Calculated properties

1. MoNiP [P-62m], Co(Ni), 1 of 9 replaced: PET-OMat-S (machine-learned potential) substitution energy -0.1 eV
2. α-SnO, free-standing 2D crystal, 2 layers thick: vdW-DF EA 2.7 eV; vs experiment: SnO (P4/nmm): electron affinity 3.8 eV (printed film about 4 nm thick, UPS)
3. BiSbTe3 [Cm], free-standing 2D crystal, 2 layers thick: PBE+D3(BJ) ionization potential 4.8 eV
4. GeH [P-3m1]: rev-vdW-DF2 volume 18 Å³/atom
5. Al2Cu [C2/m], (001) surface, 9.0 Å film: PBE DOS near EF (about ±0.2 eV) 0.352 states/eV per atom
6. Mg2AsCl [R3m], (11-20) facet, 6.5 Å thick: HSE06 ionization potential 5.0 eV
7. ZnScGaO4 [Imma]: PBEsol hole eff. mass (directional harmonic avg.) 1.317 m_0
8. TiPS3 [R-3], free-standing 2D crystal, 2 layers thick: PBE+D3(BJ) (remark: doubtful) electronic DOS g(EF) 0.511 states/eV per atom, near-EF spin polarization 20.51 %, maximum atom-resolved spin moment 0.485 Bohr magnetons
9. 3C-SiC [F-43m], (110) surface, 6.2 Å film, hydrogen-capped: r2SCAN EA 2.5 eV
10. YRu3B2 [P6/mmm], C(B), x_C = 16.7%: rev-vdW-DF2 DOS near EF (about ±0.4 eV) 0.622 states/eV per atom
11. Zn2STe [P3m1], (11-20) surface, 8.1 Å film: PBEsol+D3(BJ) EA 3.5 eV
12. WGeSn [C2/m]: PBEsol minimum distance between any two atoms 2.667 Å
13. HfZrO4 [P21], (100) facet, 10.1 Å thick: PBEsol calculated minimum direct band gap 3.444 eV
14. Na2ClF [P4/mmm]: optB88-vdW volume 18 Å³/atom
15. Mg2SSe [P3m1], (11-20) facet, 4.1 Å thick: PBEsol (remark: doubtful: it includes the strain energy of another functional's geometry) surface energy γ 0.5 J/m^2
16. Al3Ga3P2As3Sb [Cm]: PBEsol electron effective mass m* 0.18 m_0
17. TaSSe [P3m1], As(Se) (site 4 of 4), 1 of 12 replaced: PET-OMAD-S (machine-learned potential) (remark: doubtful: it includes the strain energy of another functional's geometry) substitution energy 1.6 eV
18. WTaSe3Te [P3m1], neutral Te(i), 24-atom supercell, elemental reference states: PBE+D3(BJ) defect formation energy 2.9 eV
19. NiPtAg6Cu8 [Pm]: PW91 DOS near EF (about ±0.4 eV) 0.381 states/eV per atom
20. cubic ReO3, N(O), 1 of 24 replaced: PBE (remark: doubtful: it includes the strain energy of another functional's geometry) substitution energy 2.7 eV
21. TiSi2-type RuAl2: r2SCANh calculated largest eigenvalue gap in the neighborhood of the Fermi level 0.625 eV, calculated occupied-unoccupied gap 0.625 eV; vs experiment: band gap 0.3 eV (polycrystal, 95% dense, Arrhenius fit of resistivity above 500 K)
22. InGa2B3N3P3 [P31m]: PBEsol (remark: doubtful: it includes the strain energy of another functional's geometry) enthalpy of mixing ΔH_mix from the P3m1 end members InBNP and GaBNP -1.697 meV/atom
23. AuBiAsCl [R3m], free-standing 2D crystal, 1L nanosheet: vdW-DF-C09 calculated electronic band gap 0.0 eV
24. WMoN2 [P3m1], Sb substituting for W (site 2 of 2), 1 in 8: PBE cell length a 5.788 Å, cell parameter along the c axis 5.795 Å, average nearest-neighbor distance at the 6-coordinate dopant site 2.400 Å, ΔV_atom/V_atom 2.942 %
25. AuCuSb2 [P-3m1], (10-10) surface, 11.1 Å film: PET-OMAD-S (machine-learned potential) surface energy γ 0.5 J/m^2
26. Ni2PAs [C2/m]: PBEsol DOS near EF (about ±0.2 eV) 0.442 states/eV per atom
27. Ge2SiN4 [I-42d]: PBE cell length a 6.810 Å, cell parameter along the c axis 6.684 Å, crystal density 4.915 g/cm3, average nearest-neighbor distance 1.790 Å, average nearest-neighbor distance around Si (CN = 4) 1.757 Å
28. Li3Cd [Fm-3m], (110) facet, 4.7 Å thick: PBEsol average nearest-neighbor distance 2.849 Å, film thickness measured between the outermost atomic centers 3.248 Å, minimum distance between any two atoms 2.798 Å
29. Cs4RbCa2As3 [I4/mmm]: PBE crystal density 3.839 g/cm3, average nearest-neighbor distance 3.495 Å, cell length a 5.489 Å, cell parameter along the c axis 26.48 Å, average nearest-neighbor distance around Rb (CN = 11) 3.864 Å, average nearest-neighbor distance around Cs (CN = 11) 3.850 Å
30. CoNi [R-3m], (11-20) facet, 4.9 Å thick: LDA work function 4.5 eV
31. BeCd2SSe2 [Imm2], (010) facet, 6.1 Å thick: PBE EA 3.8 eV
32. Hf2SSe2Te [P3m1], I(Se) (site 2 of 2), x_I = 5.56%: PBE+D3(BJ) (remark: doubtful) DOS near EF (about ±0.4 eV) 0.204 states/eV per atom